Computed values

FeSi$_{2}$O$_{6}$ (C2, #5); r2SCAN+U; formation energy from the elements -2.4 eV/atom
chromium silver germanide (CrAgGe$_{2}$) (P4/mmm, #123); DFT (r2SCAN); formation energy from the elements 0.1 eV/atom
pyrite-type RuTe$_{2}$, spin polarization neglected; r2SCAN+rVV10; formation energy from the elements -0.4 eV/atom; vs lab value: RuTe2 (Pa-3): formation enthalpy -121.1 kJ/mol (powder, 298.15 K, Knudsen effusion mass spectrometry at 860-1030 K)
AuSbS$_{3}$ (Pbcm, #57); r2SCAN+rVV10; formation energy from the elements -0.2 eV/atom
cobalt indium nitride (Co$_{6}$InN$_{3}$) (Cmmm, #65); DFT (r2SCAN); formation energy from the elements 0.0 eV/atom
iron scandium tantalum sulfide (FeSc$_{2}$TaS$_{6}$) (Imma, #74); r2SCAN+rVV10; formation energy from the elements -1.5 eV/atom
yttrium aluminum oxide (YAl$_{3}$O$_{6}$) (C2/c, #15), spin polarization neglected; DFT (r2SCAN); formation energy from the elements -3.4 eV/atom
AlNbMoO7 (P21212); r2SCAN+rVV10; formation energy from the elements -2.7 eV/atom
scandium rhodium oxide (Sc$_{2}$RhO$_{5}$) (R$\bar{3}$m, #166); DFT (r2SCAN); formation energy from the elements -2.5 eV/atom
ordered Sc$_{0.2}$In$_{0.8}$N (Cmc2$_{1}$, #36); DFT (r2SCAN); formation energy from the elements -0.5 eV/atom
CdGeN$_{2}$ (I$\bar{4}$2d, #122); r2SCAN+rVV10; formation energy from the elements -0.2 eV/atom
VMoCoAgZnSi (P1, #1); DFT (r2SCAN); formation energy from the elements 0.1 eV/atom
MnCoIr2 (P4/mmm); DFT (r2SCAN); formation energy from the elements -0.2 eV/atom
Sc-Ti-Mn compound ScTi$_{3}$Mn$_{8}$ (R3m, #160); DFT (PBEsol); formation energy from the elements -0.2 eV/atom
MoB$_{2}$O$_{6}$ (Cm, #8); DFT (r2SCAN); formation energy from the elements -2.3 eV/atom
bismuth iridium selenide (Bi$_{2}$IrSe$_{5}$) (P$\bar{1}$, #2); r2SCAN+rVV10; formation energy from the elements -0.3 eV/atom
Fe3Sn6Sb (C2/m); DFT (r2SCAN); formation energy from the elements 0.2 eV/atom
Ag2InAlO4 (P-3m1); r2SCANh; formation energy from the elements -1.6 eV/atom
P$_{2}$Se$_{5}$ (P$\bar{1}$, #2), spin polarization neglected; r2SCAN+rVV10; formation energy from the elements 0.0 eV/atom
MnGeTeO6 (P321); HSE06+D3; formation energy from the elements -1.6 eV/atom
nickel vanadium telluride (NiVTe$_{2}$) (Pmna, #53); DFT (LDA); formation energy from the elements -0.4 eV/atom
CuGa(CO$_{3}$)$_{2}$ (C2, #5); r2SCAN+U+rVV10; formation energy from the elements -1.4 eV/atom
Li2NiMn(PO4)2 (P21/m); r2SCAN+U; formation energy from the elements -2.4 eV/atom
indium molybdenum oxide (In$_{2}$MoO$_{6}$) (C2/c, #15); DFT (r2SCAN); formation energy from the elements -1.9 eV/atom
calcium iron scandium oxide (CaFeScO$_{4}$) (Pnma, #62); r2SCAN+U; formation energy from the elements -3.0 eV/atom
Rb$_{2}$CrCl$_{5}$·H$_{2}$O (Pnma, #62); r2SCAN+U; formation energy from the elements -1.7 eV/atom
lanthanum yttrium nickel sulfide (LaYNiS$_{5}$) (P2$_{1}$/m, #11); r2SCAN+rVV10; formation energy from the elements -1.5 eV/atom
copper hafnium tin oxide (CuHfSnO$_{5}$) (P2$_{1}$/c, #14); r2SCAN+rVV10; formation energy from the elements -2.3 eV/atom
iron molybdenum oxide (Fe$_{2}$MoO$_{6}$) (Cmc2$_{1}$, #36); hybrid DFT (HSE06); formation energy from the elements -1.8 eV/atom
Ca$_{3}$Pm$_{3}$TlCSbN (P4mm, #99); DFT (r2SCAN); formation energy from the elements -0.9 eV/atom
Re-Co-Ir compound ReCo$_{2}$Ir (Cmcm, #63); DFT (r2SCAN); formation energy from the elements 0.0 eV/atom
Hf-Mn-Sn compound HfMnSn$_{2}$ (Cmmm, #65), spin polarization neglected; DFT (r2SCAN); formation energy from the elements 0.1 eV/atom